Calculated properties

YAg in Pm-3m
functional: WC
DOS near EF (about ±0.2 eV): 0.646 states/eV per atom
Fermi velocity averaged over the Fermi surface: 5.479 10⁵ m/s

InBN₂ in P4̄m2
functional: DFT (PBEsol)
bulk elastic modulus: 219 GPa

alpha-CsCl in Pm3̄m, under 1.5 GPa
functional: GW (G0W0@PBE)
theoretical energy band gap: 7.73 eV
measured: CsCl (Pm-3m) at ambient pressure: band gap = 8.4 eV (approximate, exciton absorption not clearly separated, optical absorption)

vacancy-ordered double perovskite PtCs₂Cl₆ in Fm3̄m
functional: DFT (PBEsol)
wavenumber of the lowest-lying optical phonon at the Brillouin zone centre (negative if imaginary): 49.17 1/cm
average lattice thermal conductivity at 300 K: 0.487 W/mK
isotopically pure lattice thermal conductivity κ_pure at 300 K, averaged over x, y and z: 0.483 W/mK

zinc-blende ZnSe in F4̄3m, (001)-plane biaxial strain: -0.8%
functional: DFT (PBEsol)
atomic volume: 22.2 Å³/atom
measured: unstrained ZnSe (F-43m): volume = 22.55 Å³/atom (diffraction)

rock-salt SrTe in Fm-3m, +2.4% biaxial strain in the (110) plane, other dimensions held
functional: GLLB-SC
remark: doubtful
electron band mass: 0.38 m0

CsAu3Te2 in P-3m1
functional: DFT (r2SCAN)
theoretical min. direct gap: 2.607 eV

purple plague (Al₂Au), +1.6% (110) biaxial strain, out-of-plane dimension fixed
functional: EAM (force field)
remark: without LO-TO splitting
highest-frequency Γ mode without LO–TO splitting: 186 1/cm

B2 RuHf in Pm3̄m
functional: DFT (PBEsol)
DOS near EF (about ±0.2 eV): 0.225 states/eV per atom
Fermi velocity averaged over the Fermi surface: 6.634 10⁵ m/s
Drude plasma energy ħω_p averaged over directions: 4.423 eV
orientation-averaged ρλ product: 20.65 10⁻¹⁶ Ω m²

γ-AlTi, (001)-plane biaxial strain: +3%
functional: DFT (r2SCAN)
remark: without LO-TO splitting
highest-frequency Γ mode without LO–TO splitting: 310 1/cm

ceria (CeO₂) in Fm3̄m, uniaxial strain ε = -1% along [111]
functional: DFT (PBEsol)
theoretical energy band gap: 1.97 eV
measured: unstrained CeO2 (Fm-3m): band gap = 3.19 eV

AlP2 in P6/mmm
functional: DFT (r2SCAN)
calculated density: 3.187 g cm⁻³
nearest-neighbor distance averaged over all atoms: 2.515 Å
lattice constant a: 4.065 Å
unit-cell edge length c: 3.238 Å
average P-site bond length (3 nearest neighbors): 2.347 Å

AgNaBr₂ in P4/mmm
functional: PET-OMAD-S (machine-learned potential)
E_mix (ref. AgBr and NaBr, both Fm3̄m): 6.041 meV/atom

Pt₂Sr in Fd3̄m
functional: DFT (r2SCAN)
electron-phonon coupling constant λ: 0.532
electronic mean free path at T = 300 K: 5.855 nm

Pt2Si in I4/mmm, at 7.5 GPa
functional: DFT (PBEsol)
θD from the mean sound velocity: 299.6 K

In₂AgNi in Fm3̄m
functional: PET-OMat-S (machine-learned potential)
formation energy: 0.04 eV atom⁻¹

HfTiCN in P3m1
functional: DFT (PBEsol)
remark: without LO-TO splitting
highest-frequency Γ mode without LO–TO splitting: 721 1/cm

Al₃PAs₂ in P3m1
functional: DFT (PBEsol)
formation energy: -0.47 eV atom⁻¹

GaInBP₃ in Imm2
functional: DFT (LDA)
formation energy: -0.09 eV atom⁻¹

ZrHf₂B₆ in R3̄m
functional: PET-OMAD-S (machine-learned potential)
formation energy: -1.06 eV atom⁻¹

rutile SnO₂ in P4₂/mnm, +4.5% (001) biaxial strain, out-of-plane dimension fixed
functional: PET-OMat-S (machine-learned potential)
elastic strain energy: 46.16 meV/atom
direction-averaged in-plane stress σip (positive for tension): 11.31 GPa

gamma-CuBr
functional: DFT (PBE)
theoretical min. direct gap: 0.415 eV
measured: band gap = 2.94 eV (cubic, 300 K, direct)

Rh₂CaP₂ in I4/mmm
functional: PET-OMAD-S (machine-learned potential)
bulk elastic modulus: 140 GPa

CuGeP2 in I-42d
functional: revTPSS
DOS near EF (about ±0.2 eV): 0.482 states/eV per atom

hexagonal close-packed Mg
functional: MACE-MPA-0 (machine-learned potential)
atomic volume: 22.8 Å³/atom
measured: volume = 23.24 Å³/atom (diffraction)

Mg2Si in Fm-3m, -2.25% uniaxial strain along [110]
functional: PBEsol on HSE06 bands+SOC
remark: doubtful
mean transverse hole mobility μh (⊥ loading axis, T = 300 K): 130.1 cm2/V·s
measured: unstrained Mg2Si (Fm-3m): hole mobility = 65 cm²/(V s) (300 K, Hall mobility)

Al₂CuCo in Fm3̄m, in the RhCuAl₂ lattice
functional: WC
DOS near EF (about ±0.2 eV): 0.559 states/eV per atom
Fermi velocity averaged over the Fermi surface: 5.244 10⁵ m/s
largest single-site spin moment (m_max): 0.002 μ_B

NbTaC in P3m1, 1/1 superlattice
functional: PET-OMat-S (machine-learned potential)
atomic volume: 14.1 Å³/atom

AlCuAg in P3m1
functional: WC
DOS near EF (about ±0.2 eV): 0.304 states/eV per atom
Fermi velocity averaged over the Fermi surface: 9.226 10⁵ m/s

B2 AuLu in Pm3̄m
functional: DFT (PBE)
atomic volume: 21.8 Å³/atom
measured: volume = 21.35 Å³/atom (diffraction)

AlSb in F-43m
functional: DFT (PBE)
theoretical energy band gap: 1.22 eV
measured: band gap = 1.6 eV (sphalerite, 298 K)

ThCr2Si2-type Ir₂YSi₂
functional: DFT (r2SCAN)
c-axis resistivity–mean free path product: 11.89 10⁻¹⁶ Ω m²